Computed values

1. ordered Sb2Se1.5Te1.5 [C2/m], (010) face, film thickness 8.3 Å: GGA-PBE surface energy 0.19 J/m²
2. Na4H3F [P4/mmm], (110) face, film thickness 11.8 Å: GGA-PBEsol distance between the film's outermost nuclei 9.617 Å, shortest distance between two atoms 2.314 Å
3. TiGeO4 [C2/c]: r2SCAN meta-GGA lattice constant a 6.649 Å, lattice constant b 10.29 Å, lattice constant c 4.704 Å
4. titanium vanadium oxide (TiVO4) [P21/m]: SevenNet-l3i5 (machine-learned potential) volume 16.9 Å³ per atom
5. 2H-MoTe2 [P63/mmc]: r2SCAN meta-GGA (remark: doubtful: it includes the strain energy of another functional's geometry) energy of formation -0.33 eV per atom [experimental value: MoTe2 (P21/m): formation enthalpy = -84 kJ/mol (powder, 298.15 K, quoted from O'Hare and Hope)]
6. BiS2 (bismuth disulfide) [C2/m]: r2SCAN meta-GGA lattice constant a 15.87 Å, lattice constant b 4.053 Å, lattice constant c 11.67 Å, density 6.052 g/cm³, mean distance to the nearest neighbour 2.423 Å, β of the conventional cell 127.0 °
7. Ti6C5N [C2/m], (010) face, film thickness 13.5 Å: DFT-LDA mean distance to the nearest neighbour 2.078 Å, distance between the film's outermost nuclei 12.00 Å, shortest distance between two atoms 1.979 Å
8. B2 iron rhodium [Pm-3m]: GGA-PBEsol largest spin moment on one atom 3.144 μB [experimental value: ordered moment = 3 μB (CsCl structure, for Fe, neutron scattering)]
9. lutetium titanium nitride (LuTiN2) [P4/mmm], (110) face, film thickness 8.9 Å: GGA-PBE (remark: doubtful: it includes the strain energy of another functional's geometry) surface energy 0.91 J/m²
10. Li2ZrTeO6 [R3], Nb substituting for Te (NbTe), 1 of 4 replaced: GGA-PBEsol (remark: doubtful: it includes the strain energy of another functional's geometry) substitution energy -5.35 eV
11. elpasolite cesium sodium yttrium fluoride, S substituting for F (SF), 8.33% S doping: GGA-PBE net spin moment of the cell 0.999 μB, largest spin moment on one atom 0.512 μB
12. indium silver telluride (InAgTe2) [P-421m], (100) face, film thickness 3.7 Å: GGA-PBE surface energy 0.18 J/m²
13. zirconium gallium hydride (ZrGaH3) [Cmcm], (001) face, film thickness 10.9 Å: GGA-PBEsol (remark: doubtful: the cells may differ in a second way, such as a distortion that only some of them made, so their differences needn't come from the stated change) surface energy 0.74 J/m²
14. Al4As2S3 [P-6m2]: PBE+D3 theoretical band gap 0.00 eV
15. NbFeSb (niobium iron antimonide) [F-43m], (110) face, film thickness 4.2 Å: PBEsol+U (remark: doubtful: it includes the strain energy of another functional's geometry) surface energy 2.04 J/m²
16. orthorhombic tritantalum pentanitride, (001) face, film thickness 20.7 Å: PBE0@PBE theoretical band gap 3.05 eV